double perovskite LiLa₂TaO₆, at a pressure of 3 GPa by revPBE0 (remark: doubtful: the step to a band edge, which was taken from another method's bands, may not hold here) -> theoretical Eg 6.52 eV
NiVO4 (P2/c) by HLE17 -> theoretical Eg 0.00 eV
Hf4ZrSnN8 (Amm2), +2.4% uniaxial strain along [010] by DFT-r2SCAN -> theoretical Eg 0.56 eV
Mn₄FePtNi₄ (P4mm, #99) by AM05 -> theoretical Eg 0.00 eV
Ba₂Ag₄Sn₃P (P-4m2, #115) by LAK -> theoretical Eg 0.00 eV
BeZn₂Se₂Te (P3m1, #156), (10-10) plane strained biaxially by +2.25% by TM -> theoretical Eg 0.64 eV
HfNi₇ (P-6m2, #187) by DFT-PBEsol -> theoretical Eg 0.00 eV
rhombohedral graphite (C), at a pressure of 8 GPa by DFT-r2SCAN -> theoretical Eg 0.00 eV [measured: C (diamond, Fd-3m) at ambient pressure: band gap = 5.5 eV]